Computed values

Formula & Space group & Case & Method & Remark & ω$_{max}$(Γ) [1/cm] & measured \\
\hline
c-BN & - & - & r2SCAN+D3(BJ) & without LO-TO splitting & 1052 & highest zone-centre phonon 1055 cm⁻¹ (zinc blende, UV Raman) \\
Ca2LaNbO6 & R3 & +1% biaxial strain in the (0001) plane & PBEsol & without LO-TO splitting & 707 & - \\
In$_2$Al$_2$N$_3$As & #8 & - & PET-MAD-S 1.6 (machine-learned potential) & without LO-TO splitting & 675 & - \\
CGe2Si5 & I-42m & - & GFN1-xTB (tight binding) & without LO-TO splitting & 515 & - \\
TiRh$_2$Ge$_2$ & #139 & +1% biaxial strain parallel to (001) & PET-OMat-S (machine-learned potential) & without LO-TO splitting & 323 & - \\
MgSnSe2 & R-3m & - & r2SCAN & without LO-TO splitting & 229 & - \\
Pd5Pb & R32 & - & PBEsol & without LO-TO splitting & 197 & - \\
CaSc2ZrO6 & R3 & at 2.5 GPa & PBEsol & without LO-TO splitting & 664 & - \\
Zn$_2$SnSiAs$_4$ & #121 & -0.8% biaxial strain parallel to (001) & PBEsol & without LO-TO splitting & 407 & - \\
B$_{2}$Ru$_{2}$Tb & I4/mmm & -1.5% uniaxial strain along [110], other dimensions held & r2SCAN & without LO-TO splitting & 583 & - \\
MgTiCu4 & Cmmm & - & HSE06 & without LO-TO splitting & 304 & - \\
NbMoCo6 & P4/mmm & - & MACE-MPA-0 (machine-learned potential) & without LO-TO splitting & 212 & - \\